HISS predicts that rhombohedral Ti2GaN in No. 160 (at the lattice parameters of Ti2AlN) has a computed electronic band gap of 0.00 eV.

Experiment gives ZrAs (P63/mmc) at ambient pressure a band gap of 0 eV (metallic, no gap). HSE predicts that TiP-type zirconium monoarsenide (at p = 5 GPa) has a computed electronic band gap of 0.00 eV.

When ZrSSe (P-3m1) is measured, the band gap is 1.46 eV (single crystal, n-type, approximate). GW (G0W0 from PBE) gives monoclinic ZrSSe in No. 11 (+0.75% biaxial strain parallel to (100)) a computed electronic band gap of 1.45 eV.

HISS predicts that trigonal Sn2Ge3C in No. 156 has a computed electronic band gap of 0.00 eV.

r²SCAN predicts that rhombohedral Ti3Te2Se in No. 155 (at the lattice parameters of Zr3Te2Se) has a computed electronic band gap of 0.00 eV.

HSE gives monoclinic Sr2Ag3In in No. 8 (at p = 1 GPa) a computed electronic band gap of 0.00 eV.

LDA gives rhombohedral CaLaS2 in No. 166 (at the lattice parameters of CaYS2) a computed electronic band gap of 0.00 eV.

HISS+SOC gives Pt2B in P63/mmc (+1.5% biaxial strain in the (0001) plane) a computed electronic band gap of 0.00 eV.

HISS gives alpha-krypton(II) fluoride in No. 139 (at p = 2 GPa) a computed electronic band gap of 6.18 eV.

Measurements on unstrained BN (3-layer polytype, R3m) find an optical gap of 5.95 eV (8 K, micro-photoluminescence). HSE predicts that rhombohedral boron nitride (+1.5% biaxial strain parallel to (0001)) has a computed electronic band gap of 5.30 eV.

RS-DDH predicts that half-Heusler TiPtGe (-0.8% biaxial strain parallel to (001)) has a computed electronic band gap of 1.23 eV.

r²SCAN predicts that Ca4ZnAl in P4/mmm has a computed electronic band gap of 0.00 eV.

HSE predicts that tetragonal Cr2Zn in No. 139 (remark: not the ground state; doubtful) has a computed electronic band gap of 0.00 eV.

LDA gives tetragonal ZnZr2Ti in No. 123 (remark: doubtful: it relaxed to a cell whose proportions differ from the given one's by over 8%) a computed electronic band gap of 0.00 eV.

B3LYP gives orthorhombic ordered Ba0.25Sr0.5Ca0.25O in No. 65 (-1.6% biaxial strain parallel to (001)) a computed electronic band gap of 4.61 eV.

HSE predicts that Ta2NbTi3C3 in P3m1 (on the lattice of Ta2NbMo3C3) has a computed electronic band gap of 0.00 eV.

Experiment gives SrTiO3 (Pm-3m) a band gap of 3.2 eV (bulk). DD-RSH-CAM predicts that rhombohedral SrTiO3 (strontium titanium oxide) in No. 161 has a computed electronic band gap of 4.72 eV.

TASK gives monoclinic ordered SnS0.75Te0.25 in No. 12 a computed electronic band gap of 0.26 eV.

DD-RSH-CAM predicts that SbNO in P32 has a computed electronic band gap of 2.90 eV.

Experimentally, unstrained SnS (Pnma) has a band gap of 1.1 eV. mBJ gives orthorhombic tin(II) sulfide in No. 62 (+2.4% biaxial strain parallel to (010)) a computed electronic band gap of 1.41 eV.

sX-LDA predicts that BaGeSi in P-6m2 has a computed electronic band gap of 0.00 eV.

revPBE0 predicts that Si2SeS2 in Cc has a computed electronic band gap of 3.55 eV.

r2SCAN+SOC predicts that hexagonal Zr3CuAl3Sn2 in No. 189 has a computed electronic band gap of 0.00 eV.

MS0 gives monoclinic scandium oxide fluoride a computed electronic band gap of 5.16 eV.